Calculated properties

Task: estimate the rev-vdW-DF2 result for Pt3Se2 (R32, rhombohedral).
Answer: theoretical Eg 0.00 eV

Q: What does HSE06 hybrid DFT give for NiO3Se (Pnma, orthorhombic) (-4.5% biaxial strain parallel to (001)) (remark: not the ground state)?
A: The theoretical Eg is 4.11 eV.

Task: estimate the DFT (PBEsol) result for Se5TeZr3 (R3, rhombohedral) (-4.5% biaxial strain parallel to (0001)).
Answer: theoretical Eg 0.00 eV

Task: estimate the HSE06 hybrid DFT result for In2CuMnS4 (Pmm2).
Answer: theoretical Eg 0.00 eV

Q: What does GW (G0W0 from PBE) give for Li2S (P6_3/mmc, hexagonal)?
A: The theoretical Eg is 4.80 eV.

Task: estimate the rev-vdW-DF2 result for S2SeTeTi2 (Cm, monoclinic).
Answer: theoretical Eg 0.00 eV

Task: estimate the SCAN0 result for Se2Si (P-3m1, trigonal).
Answer: theoretical Eg 2.05 eV
In the lab, Se2Si (phase not stated) shows a band gap of 2.4 eV.

Task: estimate the r2SCAN meta-GGA result for Sr2SnMg2Se5 (I4mm).
Answer: theoretical Eg 0.89 eV

Task: estimate the DSH result for Lu3Cu3SeS5 (P31m) (+1.5% shear strain between [1-100] and [11-20]) (remark: doubtful: the k-points may have missed a band edge, or a crossing of bands).
Answer: theoretical Eg 2.93 eV

Q: What does WC give for CaSr4Zn (P4/mmm, tetragonal)?
A: The theoretical Eg is 0.00 eV.

Task: estimate the TPSS result for α-cristobalite O2Si (shear strain of +4.5% between the [001] and [100] directions) (remark: doubtful: the cell may not be fully relaxed).
Answer: theoretical Eg 6.09 eV
Measurements on unstrained O2Si (phase not stated) find a band gap of 9.0 eV (indirect).

Task: estimate the TM result for NbPt3 (Pm-3m) (on the lattice of NbIr3).
Answer: theoretical Eg 0.00 eV

Task: estimate the HSE06 hybrid DFT result for Nb6Pd7 (R-3m).
Answer: theoretical Eg 0.00 eV

Q: What does DFT-LDA give for GeHgTe (P3m1, trigonal)?
A: The theoretical Eg is 0.00 eV.

Task: estimate the r2SCAN meta-GGA result for stannite-type Cu2SiTe4Zn (-3% biaxial strain parallel to (110)) (remark: doubtful: the gap is so narrow that the bands may be crossed or inverted).
Answer: theoretical Eg 0.13 eV
In the lab, unstrained Cu2SiTe4Zn (stannite, I-42m) shows a band gap of 1.47 eV (300 K, direct).

Task: estimate the r2SCAN+D3(BJ)-ATM result for C4H12F4O2S2Sn2 (P-1) (at 3 GPa).
Answer: theoretical Eg 4.28 eV

Q: What does r2SCAN meta-GGA give for AuPt2Sn4 (R-3m, rhombohedral) (+3% biaxial strain parallel to (0001))?
A: The theoretical Eg is 0.00 eV.

Q: What does DFT (PBEsol) give for Mo9Ta2Ti (Immm, orthorhombic)?
A: The theoretical Eg is 0.00 eV.

Q: What does HSE06 hybrid DFT give for B3In4N6P (R3m, rhombohedral)?
A: The theoretical Eg is 0.41 eV.

Task: estimate the HSE06 hybrid DFT result for AgHgKS2 (C2/m, monoclinic) (-3% biaxial strain parallel to (010)).
Answer: theoretical Eg 1.24 eV

Task: estimate the SCAN result for CaO3Pd (P6_3/mmc, hexagonal).
Answer: theoretical Eg 1.65 eV

Q: What does HSE06 hybrid DFT give for Bi2P2Ti3Zr (P-6m2, hexagonal) (pressurized to 5 GPa)?
A: The theoretical Eg is 0.00 eV.

Q: What does HISS give for SrCd3Au4 (P3m1)?
A: The theoretical Eg is 0.00 eV.

Task: estimate the HSE06 hybrid DFT result for In3Pd4Sn3 (P2/m, monoclinic).
Answer: theoretical Eg 0.00 eV

Task: estimate the B3PW91 result for AgAlS2 (P3m1) (+1% uniaxial strain along [11-20]).
Answer: theoretical Eg 3.13 eV
In experiments on unstrained AgAlS2 (I-42d), the band gap is 3.13 eV (single crystal, room-temperature gap).

Task: estimate the DD-PBE0 result for C5H13Cl3N2Zn (P2_1, monoclinic) (pressurized to 8 GPa).
Answer: theoretical Eg 8.59 eV

Q: What does r2SCAN50 give for LaCmBr3Cl3 (P-6, hexagonal) (uniaxial [11-20] strain of +3%, laterally clamped)?
A: The theoretical Eg is 7.65 eV.

Task: estimate the DFT (PBEsol) result for Sr3MnO (Pm-3m).
Answer: theoretical Eg 0.00 eV

Task: estimate the HSE06+D3(BJ) result for Mo3S4Te4W (P-6m2, hexagonal) (shear strain of +0.75% between the [11-20] and [1-100] directions).
Answer: theoretical Eg 0.00 eV

Q: What does r2SCAN+D3(BJ) give for C10H8P3O6V (C2, monoclinic)?
A: The theoretical Eg is 0.76 eV.

Q: What does LC-ωPBE give for ITe2 (C2/m, monoclinic)?
A: The theoretical Eg is 5.33 eV.
Measurements on ITe2 (phase not stated) find a band gap of 0.69 eV (single crystal, thermal gap from conductivity, electrical conductivity vs temperature).

Task: estimate the HSEsol+SOC result for BaPt2As (I-42d).
Answer: theoretical Eg 0.00 eV